Formula; Symmetry; Method; Average volume per atom [Å³ per atom]; experiment
Ca2N; R-3m, No. 166; r2SCAN meta-GGA; 24; volume = 24.02 Å³/atom (298 K, diffraction)
B2NP; R3m, No. 160; GGA-PBE; 9; -